First-principles data

- Ti5Ru4Al (P4/mmm): r2SCAN+SOC volume 14.7 Å^3/atom
- BaSr2W2O9 (R3m): DFT-HSE06 theoretical E_gap 4.05 eV
- TaVWRu (P4mm), -3% uniaxial strain along [110]: rev-vdW-DF2 average DOS within approximately ±0.2 eV of the Fermi level 0.513 states/eV per atom, average electron speed at the Fermi level 3.322 10⁵ m/s, strain-induced change in total energy 11.77 meV/atom, longitudinal stress in uniaxial tension (+) or compression (−) -8.141 GPa
- Ir2Ni4In2BC (I4/mmm): SOGGA11 average DOS within approximately ±0.2 eV of the Fermi level 0.607 states/eV per atom
- LaAuS2 (Pnnm): r2SCAN+D3(BJ) m_e* 0.39 m0
- SnO (Pmn21): DFT (LDA) lowest optical-branch frequency at the BZ center (negative for an imaginary mode) 100.1 cm-1
- VTa3Nb2C6 (P3m1): DFT-PBEsol c33 564.4 GPa, c44 258.4 GPa, Poisson's ratio (Voigt–Reuss–Hill average) 0.226, isotropic aggregate V_P 7.501 km/s, aggregate shear-wave velocity V_S 4.462 km/s, Debye temperature from elastic wave velocities 669.2 K
- rock salt ScSe: MGGAC average DOS within approximately ±0.2 eV of the Fermi level 0.582 states/eV per atom, average electron speed at the Fermi level 6.900 10⁵ m/s
- Mg4SnTe5 (I4/mmm): MACE-MPA-0 (machine-learned potential) formation enthalpy -0.71 eV atom⁻¹
- BaMg2P2O8 (P-3): PET-MAD-S 1.6 (machine-learned potential) c44 22.36 GPa, Poisson's ratio (Voigt–Reuss–Hill average) 0.341, isotropic aggregate V_P 5.820 km/s, aggregate shear-wave velocity V_S 2.861 km/s, Debye temperature from elastic wave velocities 385.4 K
- Sr2H3Br (P-3m1): DFT-r2SCAN volume 18.1 Å^3/atom
- LaY3 (P-6m2): DFT-PBEsol average DOS within approximately ±0.2 eV of the Fermi level 1.878 states/eV per atom, average electron speed at the Fermi level 2.202 10⁵ m/s, G_Hill 19.54 GPa, VRH Young's modulus 49.84 GPa, c11 61.65 GPa, c12 21.61 GPa
- TiNb2Mo3 (Cmm2), +1.2% biaxial strain in the (100) plane: MACE-MPA-0 (machine-learned potential) (remark: without LO-TO splitting) maximum zone-center phonon frequency (no LO-TO splitting) 218 cm-1
- TiCuGa2 (P4/mmm): DFT-PBEsol electrical resistivity at 300 K 12.4 μΩ-cm
- In2S3 (R-3c), -2% biaxial strain in the (11-20) plane: DFT-r2SCAN lowest optical-branch frequency at the BZ center (negative for an imaginary mode) 65.35 cm-1
- cubic GaN, +0.75% uniaxial strain along [111]: DFT-PBEsol strain-induced change in total energy 0.685 meV/atom, longitudinal stress in uniaxial tension (+) or compression (−) 2.667 GPa
- La4AlGa3 (Cm), +1% biaxial strain in the (001) plane: DFT-r2SCAN average DOS within approximately ±0.2 eV of the Fermi level 0.829 states/eV per atom, strain-induced change in total energy 1.513 meV/atom, direction-averaged in-plane stress σ_ip (positive for tension) 0.809 GPa
- BaSbBiO6 (P312): AM05 formation enthalpy -1.53 eV atom⁻¹
- Nb2IrCo3 (R-3m): DFT-r2SCAN formation enthalpy -0.13 eV atom⁻¹
- Nb4SnC2P (P-6m2): DFT-PBEsol G_Hill 108.0 GPa, VRH Young's modulus 274.7 GPa, c11 323.5 GPa, c12 104.2 GPa, c13 158.4 GPa, c33 320.2 GPa
- Mg2Hg3STe4 (R3m): DFT-PBEsol volume 32.1 Å^3/atom
- rhombohedral graphite (C), at 1 GPa: vdW-DF3-opt1 volume 8.4 Å^3/atom; vs experimental value: C (R-3m) at ambient pressure: volume = 8.74 Å³/atom (diffraction)
- InGaAl2N4 (I-42m), -2.4% biaxial strain in the (001) plane: PET-OMat-S (machine-learned potential) lowest optical-branch frequency at the BZ center (negative for an imaginary mode) 174.6 cm-1
- Ta2Ti2MoP5 (P-6m2): PET-OMat-S (machine-learned potential) G_Hill 99.83 GPa, VRH Young's modulus 249.3 GPa, c11 239.3 GPa, c12 93.79 GPa, c13 125.2 GPa, c33 364.1 GPa
- Mg2AgInSe4 (I-42m): MS-B86bl hole effective mass (harmonic mean over directions) 0.422 m0
- HfTiNbPd (P4mm): PBEsol+DMFT theoretical E_gap 0.00 eV
- CdSnBiSb (I212121): DFT-r2SCAN volume 36.5 Å^3/atom
- B3N2P (I-4m2): DFT-PBEsol theoretical E_gap 1.12 eV
- CsCl-type LiPd: DFT-HSE06 average DOS within approximately ±0.2 eV of the Fermi level 0.164 states/eV per atom, average electron speed at the Fermi level 13.85 10⁵ m/s
- Ra2ZrTiO6 (Fm-3m): DFT-PBEsol K_0 168 GPa
- CdSnSeTe (R-3m): DFT-PBEsol formation enthalpy -0.37 eV atom⁻¹
- BaSnSeTe (Pmm2): optB88-vdW theoretical E_g^dir 0.843 eV